r2SCAN+D4 gives tetragonal La2AlO3N in I4mm a cell volume per atom of 13 A^3/atom.
r2SCAN predicts that tetragonal BaCuSi2O6 (Chinese purple) in I4/mmm has a cell volume per atom of 14 A^3/atom. In the lab, BaCuSi2O6 (I41/acd) shows a volume of 14.07 Å³/atom (293 K, diffraction).
r2SCAN gives Heusler YAg2In a cell volume per atom of 21 A^3/atom. Experiment gives it a volume of 20.66 Å³/atom (diffraction).
r2SCAN+rVV10 gives tetragonal LiCaBi in P4/nmm a cell volume per atom of 26 A^3/atom.
r2SCAN predicts that monoclinic LiAlSCl2 in Cc has a cell volume per atom of 23 A^3/atom.
r2SCAN predicts that orthorhombic LiBaNpN3 in Cmcm has a cell volume per atom of 15 A^3/atom.
r2SCAN predicts that orthorhombic Cs2PtAs2 in Cmcm has a cell volume per atom of 34 A^3/atom.
r2SCAN gives LuMn4Si2 in P42/mnm a cell volume per atom of 15 A^3/atom.